DFT results

Crystal	Space group	Case	lab value	Theory	Remark	Electron affinity [eV]
SrCaPCl	P4/mmm	(110) surface, 6.1 Å film	-	rSCAN	-	2.3
diantimony tritelluride (Sb2Te3)	R-3m, No. 166	sheet, 3 monolayers	-	HSE	-	4.3
WSSe	P-3m1	sheet, 1 layer	-	HSE	doubtful	3.8
ordered ZnSe0.5Te0.5	P3m1, No. 156	(11-20)-oriented surface, 8.3 Å thick	-	PBEsol+U	-	3.5
TeSeO6	C2, No. 5	sheet, thickness 1 layer	-	DFT-LDA	-	6.7
silicon(IV) oxide (SiO2)	I4_1/amd, No. 141	(100)-oriented surface, 3.5 Å thick	SiO2 (amorphous): electron affinity = 0.9 eV (298 K)	PBE+D3	-	3.1
β-zirconium chloronitride	-	sheet, 2 monolayers	-	HSE	-	4.4
2H-SnS2	P-3m1	sheet, 1 layer	SnS2 (P-3m1): electron affinity = 4.24 eV	HSE06@PBE	-	4.9
ordered Cd0.5Zn0.5O	P3m1, No. 156	(11-20)-oriented surface, 5.1 Å thick	-	HSE03	-	4.2
InAl2P3	P3m1, No. 156	(11-20)-oriented surface, 5.9 Å thick	-	PBE+D3	-	5.1
SnGe2SeTe2	Cm, No. 8	(010)-oriented surface, 4.2 Å thick	-	GGA-PBE	-	3.9
Ba2MnO3	C2/c	(001) surface, 19.0 Å film	-	DFT-LDA	not the ground state	1.4
alpha-anhydrous magnesium chloride	R-3m, No. 166	sheet, 3 monolayers	-	PBE+D3	-	2.4
α-molybdenum(III) chloride	-	sheet, 2 monolayers	-	rev-vdW-DF2	-	5.1
bismuth selenide chloride (BiSeCl)	Pnma, No. 62	(001)-oriented surface, 15.6 Å thick	-	DFT-LDA	-	4.8
rutile GeO2	P42/mnm	(100) surface, 4.4 Å film	-	GGA-PBEsol	-	6.1
PbSO3	P21/m	(010) surface, 10.8 Å film	-	DFT-LDA	-	3.2
α-germanium(II) sulfide	-	sheet, thickness 1 layer	GeS (Pnma): electron affinity = 4.11 eV (photoemission ionisation energy minus band gap)	HSE06@PBE	-	3.0
NiClBr	R3m, No. 160	sheet, thickness 1 layer	-	r²SCAN	doubtful	4.7
vacancy-ordered double perovskite cesium hexabromoplatinate(IV)	-	(110)-oriented surface, 11.3 Å thick	-	PBE0@PBE	-	4.5
Ta2O5	Pmmn	(010) surface, 6.6 Å film	Ta2O5 (phase not stated): electron affinity = 3.2 eV	GGA-PBE	-	3.7
ordered Zr0.5Ti0.5O2	-	(001) film, film thickness ca. 8 Å, Miller indices {001} in the underlying tetragonal lattice, S substitution at the outermost O positions	-	GGA-PBE	-	5.3
rock-salt gallium mononitride	Fm-3m, No. 225	(001)-oriented surface, 12.7 Å thick	GaN (P63mc): electron affinity = 4.11 eV (n-type)	HSE06@PBE	-	4.2
defect stannite zinc gallium sulfide	-	(101)-oriented surface, 13.9 Å thick	-	PBE+D3(BJ)	-	3.9
BaCaZr2O6	Imm2, No. 44	(100)-oriented surface, 5.8 Å thick	-	AM05	-	0.6
BiSbS3	-	sheet	-	GGA-PBE	-	5.2
SnGeO4	P21/c	(001) surface, 7.4 Å film	-	PBE+D3(BJ)	-	6.4
GeBi2Se2Te2	R3m, No. 160	sheet, thickness 1 layer	-	rev-vdW-DF2	doubtful	5.7
Sn3S2Se4	Cm, No. 8	sheet, thickness 1 layer	-	PBE+D3(BJ)	doubtful	5.3
CaHBr	P4/nmm	sheet, 3 layers	-	PBEsol+D3(BJ)	-	2.9
InGaAsBi	R3m, No. 160	(11-20)-oriented surface, 8.8 Å thick	-	r²SCAN	-	3.8
SnGe4Si	P3m1, No. 156	(11-20)-oriented surface, d_slab = 8.3 Å, hydrogen termination	-	r2SCAN+D3(BJ)-ATM	-	3.3